First-principles data

When Ge4BiSb3Te10 (space group Pm, No. 6) is calculated with PET-OMat-S (machine-learned potential), the max. Γ phonon freq. (computed cell) is 169.6 cm^-1 and the mixing enthalpy with respect to Cm Ge2Sb2Te5 and Cm Ge2Bi2Te5 is 0.883 meV per atom.

When the (1 0 1) bismuth oxyselenide surface (space group I4/mmm, No. 139) (film thickness 3.7 Å) is calculated with DFT-LDA, the EA is 3.9 eV.

When Hf2Nb3 (space group Fmmm, No. 69) is calculated with DFT (PBEsol), the electronic density of states near the Fermi level (within about 0.2 eV) is 1.580 states/eV per atom.

When the (1 0 0) Al5PAs4 surface (space group Imm2, No. 44) (film thickness 4.0 Å) is calculated with PET-MAD-S 1.6 (machine-learned potential), the E_surf is 0.7 J/m^2.

We ran DFT (PBEsol) on the (1 0 0) hafnium titanate surface (space group I-4m2, No. 119) (film thickness 3.9 Å) and found that its ionisation energy is 7.3 eV.

When the (110) surface of RbCl (space group Pm-3m) (13.7 Å film) is calculated with DFT (PBEsol), the mean nearest-neighbour distance is 3.338 Å, the slab thickness d between the centres of the outermost atoms is 10.97 Å and the shortest interatomic distance is 3.318 Å.

When indium substituting for lead in nadorite (PbSbO2Cl) (1 of 6 replaced) is calculated with r2SCAN meta-GGA, the total magnetization of the cell is 1 μB and the highest spin magnetic moment among all atomic sites is 0.193 μB.

When a 2D form of ZrPtS2Se2 (space group Pm, No. 6) (thickness of 2 layers) is calculated with HSE06@PBE, the calculated VBM–CBM gap is 0.9 eV.

We ran PET-MAD-S 1.6 (machine-learned potential) on Bi2Se (space group P-3m1, No. 164) and found that its V/N is 32 Å³/atom.

We ran r2SCAN meta-GGA on a neutral aluminum vacancy (site 1 of 3) in D023 zirconium trialuminide (supercell size: 40 atoms, chemical potential limit: Al-rich) and found that its E_form is 2.1 eV.

We ran r2SCAN+rVV10 on a neutral germanium vacancy (site 5 of 6) in SnSi5Ge6 (space group P3m1, No. 156) (48-atom host supercell) (remark: doubtful: the moment doesn't fit the electron count, so bands are partly filled on this k-mesh) and found that its calculated energy gap between occupied and unoccupied states is 0.000 eV.

When the (0 1 0) zirconium germanate surface (space group Cmmm, No. 65) (film thickness 6.7 Å) is calculated with MACE-MPA-0 (machine-learned potential), the E_surf is 0.7 J/m^2.

When the (1 0 0) ZrTiSiGe surface (space group P21/m, No. 11) (film thickness 9.7 Å) is calculated with DFT (PBEsol), the calculated VBM–CBM gap is 0.0 eV.

When the (0 0 1) tetragonal tungsten disilicide surface (film thickness 3.9 Å) is calculated with DFT-LDA, the work function φ is 4.7 eV. In the lab, WSi2 (I4/mmm) shows a work function of 4.7 eV (300 K).

We ran r2SCAN0 on a neutral Ga vacancy in Cu2ScGaO4 (space group P-3m1) (32-atom cell) and found that its calculated largest energy gap near the Fermi level is 1.762 eV, its calculated energy gap between occupied and unoccupied states is 0.000 eV, its total magnetization of the cell is 3 μB and its highest spin magnetic moment among all atomic sites is 0.315 μB.

When WMoO6 (space group P4cc, No. 103) is calculated with DFT (PBEsol), the unit-cell parameter a is 5.212 Å, the lattice parameter c is 7.932 Å, the ρ is 5.792 g/cm3, the mean nearest-neighbour distance is 1.817 Å and the average distance between Mo and its 5 nearest neighbours is 1.858 Å.

We ran HSE06 hybrid DFT on phosphorus on a lattice site in a sheet of carbon (1 of 32 replaced) and found that its ionisation energy is 4.9 eV.

When a neutral Mg vacancy in MgZnO2 (space group R3m) (28-atom cell, from the pure elements) is calculated with DFT (PBEsol), the E_form is 8.5 eV.

When a neutral aluminum interstitial in In2AlPAs2 (space group Cm, No. 8) (30-atom host supercell) is calculated with DFT (PBEsol), the maximum change in position of a host atom is 0.181 Å.

When the (1 1 0) zinc-blende gallium antimonide surface (space group F-43m, No. 216) (film thickness 10.8 Å) is calculated with HSE06 hybrid DFT, the ionisation energy is 4.9 eV. Measurements on the (110) surface of GaSb (F-43m) find an ionisation energy of 4.76 eV (single crystal, (110) face, photoelectric threshold).

We ran DFT (PBEsol) on gallium substituting for germanium in hafnium germanate (space group Cmmm, No. 65) (biaxially strained by -0.8% in the ordered crystal's own (010) plane, 1 out of 4) and found that its substitution energy is 1.2 eV.

We ran DFT (PBEsol) on Fe6PtPd (space group P4/mmm) and found that its electronic density of states near the Fermi level (within about 0.4 eV) is 1.142 states/eV per atom, its near-E_F spin polarization is -39.71 % and its highest spin magnetic moment among all atomic sites is 2.657 μB.

When the (11-20) AuCrO2 surface (space group R-3m, No. 166) (film thickness 6.1 Å) is calculated with DFT (PBE), the net magnetization is 0.8 Bohr magnetons per atom.

When CsK3I2Br2 (space group I4/mmm, No. 139) is calculated with DFT (PBE) (remark: doubtful), the hole conductivity effective mass (directional harmonic mean) is 1.095 mₑ.

When antimony substituting for germanium (next to 1 C) in Ge2SiC (space group P3m1, No. 156) (1 of 18 replaced) is calculated with DFT-LDA, the electronic density of states near the Fermi level (within about 0.4 eV) is 0.175 states/eV per atom.

When the (0 1 0) InGaS3 surface (space group Cm, No. 8) (film thickness 3.8 Å) is calculated with DFT (PBE), the E_surf is 0.2 J/m^2.

We ran r2SCAN meta-GGA on InGa3Al4 (space group Pm, No. 6) and found that its electronic density of states near the Fermi level (within about 0.4 eV) is 0.359 states/eV per atom.

We ran DFT-LDA on a sheet of AgCdSb3 (space group I4mm) (2 layers) (remark: doubtful) and found that its work function φ is 4.9 eV.

We ran DFT (PBE) on magnesium substituting for titanium in TiNbGe4 (space group C2, No. 5) (1 of 5 replaced) and found that its unit-cell parameter a is 3.746 Å, its cell length b is 14.43 Å, its lattice parameter c is 3.755 Å, its avg. dopant–NN distance (10 neighbors) is 2.848 Å and its change in average atomic volume is 1.362 %.

We ran DFT (PBEsol) on NbPS (space group Immm, No. 71) and found that its unit-cell parameter a is 3.390 Å, its cell length b is 4.685 Å and its lattice parameter c is 11.90 Å. In the lab, NbPS (Immm) shows a = 3.438, b = 4.725, c = 11.88 Å (diffraction, on the paper's own axes).

When the (11-20) lithium indium sulfide surface (space group R3m, No. 160) (film thickness 5.6 Å) is calculated with HSE06@PBE, the calculated lowest direct bandgap is 3.292 eV. Experimentally, bulk LiInS2 (Pna21) has a band gap of 3.56 eV (295 K, optical transmittance).

We ran DFT (PBE) on iron substituting for gallium (site 2 of 2) in Ga3Al2P2As3 (space group Imm2, No. 44) (with 16.7% iron) (remark: doubtful: the moment doesn't fit the electron count, so bands are partly filled on this k-mesh) and found that its total magnetization of the cell is 3.962 μB and its highest spin magnetic moment among all atomic sites is 3.026 μB.